We ran PBE on tetragonal Fe5Co4Ni in P4/mmm and found that its formation enthalpy is -0.03 eV atom⁻¹.
We ran MACE-MPA-0 (machine-learned potential) on a sheet of TaInPCl (+3% biaxial strain in its plane) (remark: without LO-TO splitting) and found that its highest phonon wavenumber at q = 0 (without LO–TO splitting) is 294 cm⁻¹.
We ran PBE+U on monoclinic Pb3MnNb2O9 in Cm and found that its formation enthalpy is -2.32 eV atom⁻¹.
We ran rigid-ion Morse (force field) on Li4GeO4 in P-1 (-1% biaxial strain in the (001) plane) and found that its energy difference ΔE with respect to the unstrained lattice is 0.820 meV per atom and its half-trace of the in-plane stress tensor (compression negative) is -1.257 GPa.
We ran GFN1-xTB (tight binding) on orthorhombic Si4C3Ge in Pmm2 and found that its density of electronic states g(E) within roughly 0.2 eV on either side of the Fermi level is 0.139 states/eV per atom.
When orthorhombic VWN2 in Imm2 (+2.4% strain applied along the [001] axis) is calculated with PBE, the a is 2.816 angstrom, the lattice parameter b is 5.500 angstrom, the unit-cell parameter c is 4.997 angstrom, the mass per unit volume is 11.28 g/cm^3, the avg. NN distance rNN is 2.137 angstrom and the shortest V–neighbor distance in the first coordination shell is 2.144 angstrom.
When trigonal MoSTe in P3m1 ((0001) plane strained biaxially by -2%) is calculated with rVV10, the lattice strain perpendicular to the (0001) planes is 1.137 %.
We ran r²SCAN+rVV10 on Ba2BiNbO6 in Amm2 and found that its mean atomic volume is 16.6 Å3/atom.
We ran PET-OMat-S (machine-learned potential) on tetragonal Mn4FeNi5 in P4/mmm and found that its lowest optical phonon frequency at Γ (imaginary shown as negative) is 73.98 cm⁻¹.
We ran PBEsol+D3(BJ) on MgZnO2 in P3m1 (-2.25% biaxial strain in the (0001) plane, other dimensions held) and found that its energy difference ΔE with respect to the unstrained lattice is 13.01 meV per atom and its half-trace of the in-plane stress tensor (compression negative) is -8.057 GPa.
When tetragonal ZnSn5O6 in P4mm is calculated with AM05 (remark: doubtful: it includes the strain energy of another functional's geometry), the formation enthalpy is -1.21 eV atom⁻¹.
We ran PBE+D3(BJ) on trigonal V2SSe3 in P3m1 (constrained to the Nb2SSe3 lattice) and found that its density of electronic states g(E) within roughly 0.2 eV on either side of the Fermi level is 0.442 states/eV per atom, its spin polarization around the Fermi energy is -56.30 % and its maximum local spin moment is 0.890 Bohr magnetons.
We ran PBE+U on orthorhombic Mn2Sb2Al2O9 in Pbam and found that its mean atomic volume is 12.9 Å3/atom.
In the lab, WO3 (P6/mmm) shows a volume of 14.99 Å³/atom (diffraction). We ran PBE on hexagonal WO3 in P6/mmm and found that its mean atomic volume is 15.2 Å3/atom.
When Ge2BiIn3Se8 in C222 is calculated with PET-OMAD-S (machine-learned potential), the formation enthalpy is -0.29 eV atom⁻¹.
We ran PBE on K5RbS6 in Amm2 and found that its mean atomic volume is 32.2 Å3/atom.